According to r²SCAN, orthorhombic Cr$_3$MoC$_2$ (Fmm2) has a cell volume per atom of 9.7 Å3/atom.
According to GGA-PBEsol, the $\mathrm{N_{i}}^{0}$ defect in monoclinic Ga$_3$AlN$_3$P (Pm) (32-atom cell, from the pure elements) has an E$_f$ of 2.32 eV.
At the MACE-MPA-0 (machine-learned potential) level, cubic PtRh$_3$Al$_4$ (Im$\bar{3}$m) shows a highest Γ-point phonon frequency of the simulation cell of 300.6 cm-1.
At the r²SCAN level, a tetragonal Tl$_2$HgGeTe$_4$(001) slab (I$\bar{4}$2m) (10.5 Å film) shows a mean nearest-neighbour distance of 2.861 Å, a height difference between the highest and lowest nuclei in the film of 9.760 Å and a minimum interatomic distance of 2.535 Å.
According to SevenNet-0 (machine-learned potential), a tetragonal Hf$_4$CN$_3$(110) slab (P4/mmm) (4.5 Å film) has a surface energy σ of 1.27 J/m².
According to r²SCAN, monoclinic LaY3LuP5 (No. 8) has a DOS within ~0.4 eV of E$_F$ of 0.085 states/eV per atom.
According to HSE, the $\mathrm{Bi_{Zn}}$ defect (site 1 of 3) in tetragonal MgCdZn$_6$S$_8$ (P$\bar{4}$2m) (1 in 12) (remark: doubtful: the run may have ended in a false, metastable or unconverged electronic or spin state) has a ΔE$_{sub}$ of 3.85 eV.
According to GGA-PBEsol, the $\mathrm{Fe_{Ir}}$ defect in rhombohedral LiSr$_3$IrO$_6$ (R$\bar{3}$c) (1 in 4) has a DOS within ~0.4 eV of E$_F$ of 0.358 states/eV per atom, a spin polarization near the Fermi level of -57.10 %, a total spin magnetic moment of the cell of 8.998 μB and a maximum local spin moment of 2.119 μB.
According to HLE16, an atomically thin sheet of orthorhombic ordered GeS$_{0.25}$Se$_{0.75}$ (Cmc2$_1$) (2 layers) has a direction-averaged hole mass m$_h$ (harmonic mean) of 0.404 m0.
At the HISS level, Ti-site vanadium in tetragonal TiW$_7$ (P4/mmm) (1 in 4) shows a DOS within ~0.4 eV of E$_F$ of 0.303 states/eV per atom.
According to SevenNet-l3i5 (machine-learned potential), the $\mathrm{W_{Ta}}$ defect in monoclinic TaNbNi$_2$Al$_4$ (Cm) (1 in 4) has a ΔE$_{sub}$ of 0.58 eV.
According to vdW-DF-cx, monoclinic tripotassium hydrogen diselenate (C2/m) has a cell volume per atom of 15.4 Å3/atom. In the lab, K3HSe2O8 (C2/c) shows a volume of 15.53 Å³/atom (diffraction).
At the LDA level, the $\mathrm{Te_{As}}$ defect (site 1 of 2) in monoclinic In$_2$Ga$_2$PAs$_3$ (C2) (1 in 12) (remark: doubtful: it includes the strain energy of another functional's geometry) shows a ΔE$_{sub}$ of 0.58 eV.
At the GGA-PBEsol level, a thin (010)-oriented layer of TiNb$_3$Ga$_2$ (about 13 Å thick (on the ordered crystal's own axes)) shows a DOS within ~0.2 eV of E$_F$ of 0.996 states/eV per atom.
According to GGA-PBEsol, monoclinic Mg$_2$ZnHgSi$_4$As$_8$ (Pm) has a formation energy from the elements of -0.09 eV per atom.
At the r2SCAN+D3(BJ)-ATM level, an atomically thin sheet of Ta$_2$BSe$_2$ shows a DOS within ~0.4 eV of E$_F$ of 0.309 states/eV per atom.
According to MACE-MPA-0 (machine-learned potential), trigonal WMoSi$_2$C$_4$ (P3m1) has a formation energy from the elements of 0.09 eV per atom.
According to r²SCAN, the $\mathrm{In_{Ag}}^{0}$ defect in orthorhombic AgCuIn$_4$ (Cccm) (36-atom cell) has a DOS within ~0.4 eV of E$_F$ of 0.349 states/eV per atom.
According to GGA-PBEsol, Rb substituting for Ba in BaPr2ZnO5 (I4/mcm) (1 in 4) has a DOS within ~0.4 eV of E$_F$ of 1.145 states/eV per atom, a spin polarization near the Fermi level of 99.97 %, a total spin magnetic moment of the cell of 15 μB and a maximum local spin moment of 1.762 μB.
According to HSE, Sr2SbBr (I41/amd) has a cell volume per atom of 36.8 Å3/atom.
According to r2SCAN+D4, the $\mathrm{Al_{Zn}}$ defect in monoclinic La$_2$Zn$_2$In$_3$ (P2$_1$/m) (1 in 8) (remark: doubtful: the average over energy may be far from the value at the Fermi level itself, and can even change the other way) has a DOS within ~0.4 eV of E$_F$ of 0.379 states/eV per atom.
According to MACE-MPA-0 (machine-learned potential), orthorhombic LaAuZn$_2$ (Cmcm) has a G$_H$ of 24.66 GPa, an aggregate Young's modulus Y (VRH) of 65.68 GPa, a Poisson's ratio from the Hill-averaged bulk and shear moduli of 0.332, a longitudinal acoustic velocity (polycrystalline average) of 3.281 km/s, a polycrystalline transverse sound velocity of 1.646 km/s and an elastic-constant Debye temperature T$_D$ of 198.3 K.
At the optPBE-vdW level, the (001) surface of PdNi4Cu4 (I4/mmm) (3.5 Å film) shows a WF of 5.07 eV.
At the optB88-vdW level, a rhombohedral SrIrCuZn(11$\bar{2}$0) slab (R3m) (8.6 Å film) shows a DOS within ~0.2 eV of E$_F$ of 0.496 states/eV per atom.